DFT results

ordered Ga₀.₅Al₀.₅Sb in #122 by AMSET without the carriers' screening of phonons (r2SCAN's bands fitted to HSE06's, with spin-orbit coupling) → n-type Seebeck coefficient S (10¹⁹ cm⁻³, 900 K, AMSET) -450 uV/K, 1/τ_POP (electrons, pure crystal, 900 K) 25.2 per ps
MoLuO₄ in #2, (221̄) slab by r²SCAN (remark: perhaps lowered by a distortion) → specific surface energy 1.2 J m⁻²
Ca3MgSi2O8 in Pmc21 by r2SCAN+U → density 3.06 g cm⁻³, energy above the convex hull of competing phases 55 meV per atom; vs measured: Ca3MgSi2O8 (merwinite, P21/c): density = 3.33 g/cm³
Rh2MnPb in Fm-3m by r²SCAN → mean atomic volume 16 Å^3/atom; vs measured: volume = 15.87 Å³/atom (diffraction)